| compound | symmetry | system | method | remark | result | experiment |
|---|---|---|---|---|---|---|
| CsNaHI | P4mm, no. 99 | - | WC | - | elastic constant C11 22.93 GPa; elastic constant C12 7.05 GPa; elastic constant C13 4.67 GPa; elastic constant C33 29.35 GPa; elastic constant C44 -0.91 GPa | - |
| VC | P-6m2 | -1% biaxial strain in the (0001) plane | WC | - | theoretical band gap 0.00 eV | unstrained VC (NaCl type, Fm-3m): band gap 0 eV (a metal, no gap) |
| SrH₂ | Pnma, no. 62 | same cell size and shape as BaH₂ | PBEsol | - | lowest optical phonon at the zone centre (negative if imaginary) 50.95 cm⁻¹; mean electronic relative permittivity 4.084; long-wavelength refractive index (mean over directions) 2.021 | - |
| Ta₂NbMoC₄ | C2/m, no. 12 | ε_biax = -1.5% in the (100) plane | PBEsol | - | density of states within about 0.2 eV of the Fermi level 0.325 states/eV per atom; energy relative to the unstrained cell 9.972 meV/atom; mean in-plane stress, positive in tension -9.556 GPa | - |
| BiPTa₂O₄Se₄ | Cm, no. 8 | - | PBEsol | - | volume 20.4 Å³/atom | - |
| AgCuAl₂ | Pmmm, no. 47 | - | PBE | doubtful: it includes the strain energy of another functional's geometry | energy of formation -0.06 eV/atom | - |
| B2 FeCo | Pm3̄m, no. 221 | - | PBE | - | bulk modulus 192 GPa | bulk modulus 188 GPa (300 K) |
| TaSi₂CGe₂ | P3m1, no. 156 | - | RPBE | - | density of states within about 0.2 eV of the Fermi level 0.330 states/eV per atom | - |
| V₄Al₁₃Ge₄ | F4̄3m, no. 216 | - | PBE | - | largest spin moment on one atom 0.000 μB | - |
| InGa2N3 | Cm | -2% biaxial strain in the (100) plane | PET-OMAD-S+D3(BJ) (machine-learned potential) | - | volume 12.1 Å³/atom | - |
| PdNi₃ | Pmmm, no. 47 | - | PET-OMat-S (machine-learned potential) | - | energy of formation 0.03 eV/atom | - |
| In2GaN3 | P3m1 | -4.5% biaxial strain in the (0001) plane | GFN1-xTB (tight binding) | - | volume 14.8 Å³/atom | - |